Calculated properties

| crystal | symmetry | case | method | remark | result | experimental value |
|---|---|---|---|---|---|---|
| LaZrCo2Pb2 | P-3m1 | - | r²SCAN | - | density of states within about 0.2 eV of the Fermi energy 0.610 states/eV per atom | - |
| Hf2SnSb3 | P-4m2 | under biaxial strain of +2.25% in the (100) plane, other dimensions fixed | PBEsol | without LO-TO splitting | highest phonon wavenumber at q = 0 (without LO–TO splitting) 191 cm^-1 | - |
| HfTi2InC | P4/mmm | - | r²SCAN | - | crystal density 8.214 g/cm³; nearest-neighbor distance averaged over all atoms 2.327 Å; lattice parameter along the a axis 4.258 Å; c lattice constant 4.471 Å; Hf-site bond length averaged over the 2 nearest neighbours 2.236 Å | - |
| Ra2Be4AsP3 | Amm2 | - | HISS | - | calculated lowest direct band-gap energy E_dir 1.344 eV | - |
| orthorhombic tridymite (silica) | C222_1 | under an applied pressure of 4.5 GPa | PBEsol | without LO-TO splitting | highest phonon wavenumber at q = 0 (without LO–TO splitting) 1251 cm^-1 | SiO2 (P42/mnm) at ambient pressure: highest zone-centre phonon 966.2 cm⁻¹ (Raman) |
| NaICl6 | R-3 | - | r²SCAN | - | static dielectric constant 8.1 | - |
| CdZn3Si2O8 | R-3m | - | PBEsol | - | polarization-averaged long-wavelength refractive index 2.034; extraordinary minus ordinary refractive index -0.004 | - |
| NiAs-type barium oxide | - | (10-10) plane strained biaxially by -1% | rigid-ion Morse (force field) | - | energy relative to the unstrained structure 1.307 meV per atom; average in-plane stress (tensile positive) -1.012 GPa | - |
| Ag2Cu2TiTe4 | I-42m | (001) plane strained biaxially by -1.5% | HSE06 | - | mean atomic volume 26.7 Å^3/atom | - |
| Na2AgP | Cmcm | - | PBEsol | - | ΔEf -0.33 eV/atom | - |
| NaKSe | F-43m | - | HSE06 | - | calculated lowest direct band-gap energy E_dir 2.953 eV | - |
| In3Al4P3As4 | R3m | - | PET-OMAD-S (machine-learned potential) | - | B0 66 GPa | - |
| Li3Sb (lithium antimonide) | Fm-3m | - | rMS-RPBEl | - | ΔEf -0.63 eV/atom | - |
| YZrInGa | P4mm | - | AM05+SOC | - | density of states within about 0.2 eV of the Fermi energy 0.942 states/eV per atom | - |
| In3GaSb2 | P-3m1 | - | r²SCAN | - | mean atomic volume 26.2 Å^3/atom | - |
| Mg2Sn2P3As | C2 | (001) plane strained biaxially by +0.75% | HISS | - | mean atomic volume 25.4 Å^3/atom | - |
| Sb2SSeTe | P2_1/m | - | r2SCAN+D3(BJ) | - | lowest zone-center optical phonon frequency (negative if imaginary) 27.33 cm^-1 | - |
| AlBNP | P3m1 | - | M06-2X | - | calculated electronic band gap 4.32 eV | - |
| O3-LiMoO2 | - | under an applied pressure of 4 GPa | PBEsol | - | density of states within about 0.2 eV of the Fermi energy 0.235 states/eV per atom; average Fermi velocity 6.703 10⁵ m/s | - |
| Be2Hg2ZnS5 | I-4m2 | - | PBEsol | - | calculated lowest direct band-gap energy E_dir 1.015 eV | - |
| Hf4RuCo | I422 | - | LDA | - | density of states within about 0.2 eV of the Fermi energy 0.924 states/eV per atom | - |
| NbMo3Al4 | Pm | - | HSE06 | - | ΔEf -0.20 eV/atom | - |
| LaAs2O4Br | P4/mmm | - | r²SCAN | doubtful | harmonic average of the effective mass of holes over crystal directions 0.910 m_e | - |
| Pd2Cu3In3 | P-62m | using the Pd2Au3In3 cell parameters | SOGGA11 | - | density of states within about 0.2 eV of the Fermi energy 0.254 states/eV per atom | - |